A sheet of 4H-CdI2 (P63mc) (1 layer) was studied in PBE+D3(BJ), where its theoretical Eg^dir equals 2.672 eV. When CdI2 (P63mc) is measured, the smallest direct gap is 3.8 eV (at an unstated temperature, by optical reflectivity, on a single crystal). A (001)-oriented slab of ScN (thickness: approx. 11 Å) was studied in HSE06, where its theoretical Eg^dir equals 1.024 eV. Within PBE0@PBE, monoclinic Cd₅HgS₆ (Cm) is found to have a theoretical energy band gap of 2.42 eV. Within HSE06@PBE, an atomically thin sheet of monoclinic ordered MoS₁.₅Se₀.₅ (Cm) (1L) (remark: doubtful) is found to have an E_vac − E_VBM of 5.66 eV. A neutral Sc vacancy (site 2 of 2) in Sc4YN5 (C2/m) (50-atom cell) was studied in r²SCAN (remark: doubtful), where its cell spin magnetic moment equals 1 μB. Carbon on the nitrogen site (C(N)) in hexagonal MoN (P6₃/mmc) (1 out of 16) was studied in PBE, where its substitution energy equals 0.20 eV. Within CHGNet 0.3.0 (machine-learned potential), rhombohedral LaYCo₂O₆ (R32) is found to have a maximum zone-centre vibrational frequency of the computational cell of 433.6 cm-1. ThCr2Si2-type BaRh₂As₂ (I4/mmm) was studied in PBEsol, where its V/N equals 20.9 A^3/atom. The (110) facet of monoclinic ordered Sn₀.₅Ge₀.₂₅Si₀.₂₅ (C2/m) (H-capped slab of thickness 6.1 Å) was studied in PBE, where its E_vac − E_VBM equals 5.14 eV. Within r²SCAN, the (100) facet of orthorhombic ordered Hf₀.₅Zr₀.₅O₂ (Pmmn) (film thickness 7.1 Å) (remark: doubtful: it includes the strain energy of another functional's geometry) is found to have a surface energy γ of 1.26 J m-2. Within PBE+D3(BJ), an atomically thin sheet of α-MgCl₂ (1L) is found to have a formation energy of -1.97 eV/atom. zinc-blende GaSb (F4̄3m) was studied in revPBE (remark: doubtful: it includes the strain energy of another functional's geometry), where its formation energy equals -0.19 eV/atom. Measurements on GaSb (F-43m) find a formation enthalpy of -41.9 kJ/mol.